MgZnO2(11-20) (space group R-3m), 6.1 Å slab
functional: DFT-LDA
EA: 4.55 eV

Mg3ZnCd2S3Se3 (space group P31m)
functional: GGA-PBEsol
E_form: -0.98 eV per atom

HfTi3N4 (space group P4/mmm), neutral Ti monovacancy (site 1 of 2), 32-atom supercell, elemental reference states
functional: PET-OMat-S (machine-learned potential)
ΔEf: 2.81 eV

Ga3P3H2 (space group R3m), ultrathin sheet, 2-layer
functional: PBE+D3(BJ)
cleavage energy: 0.36 J m-2

marcasite-type ruthenium diantimonide
functional: PET-OMAD-S (machine-learned potential)
atomic volume: 21.0 Å3/atom
measured: volume 21.05 Å³/atom (diffraction)

HfTiC (space group R3m), P replacing C, 14.3% P-doped, under +0.5% (0001) epitaxial strain
functional: GGA-PBEsol
mean density of states in a window of roughly ±0.4 eV centred on EF: 0.627 states/eV per atom

Ge3N4 (space group P31c)
functional: PET-OMat-S (machine-learned potential)
atomic volume: 12.8 Å3/atom

SnSi2O6 (space group C2), neutral O monovacancy (site 3 of 3), 36-atom supercell, elemental reference states
functional: GGA-PBE
remark: doubtful: it includes the strain energy of another functional's geometry
ΔEf: 3.40 eV

Ge3SiO8 (space group C2)
functional: GGA-PBEsol
calculated maximum gap around the Fermi energy: 3.747 eV
calculated HOMO-LUMO gap: 3.747 eV

Zn8S7Se (space group P3m1), Cl replacing S (site 2 of 7), with 14.3% chlorine
functional: r²SCAN
calculated maximum gap around the Fermi energy: 0.986 eV
calculated HOMO-LUMO gap: 0.000 eV

Sn2Si5Ge7 (space group Cm), Al replacing Si (site 3 of 5), 1 of 15 replaced
functional: PET-OMAD-S (machine-learned potential)
substitution energy: -0.02 eV

WMoTe4 (space group Pmn21), ultrathin sheet, 2-layer
functional: PBE+D3(BJ)
mean density of states in a window of roughly ±0.2 eV centred on EF: 0.239 states/eV per atom

Se3S (space group Im-3m)
functional: r2SCAN+D4
bulk modulus B: 84 GPa

orthorhombic germanium(II) selenide, ultrathin sheet, 3-layer
functional: HSE06@PBE
calculated band-gap energy: 1.39 eV
measured: GeSe (Pnma): band gap 1.26 eV (nanostructure, 4 layers, diffuse reflectance)

CsH2PO4 (space group P21/m)
functional: GGA-PBEsol
calculated maximum gap around the Fermi energy: 5.287 eV
calculated HOMO-LUMO gap: 5.287 eV

GaAlN2 (space group P4/mmm), (110) surface, 4.1 Å film
functional: SevenNet-0+D3(BJ) (machine-learned potential)
surface energy per unit area: 1.37 J m-2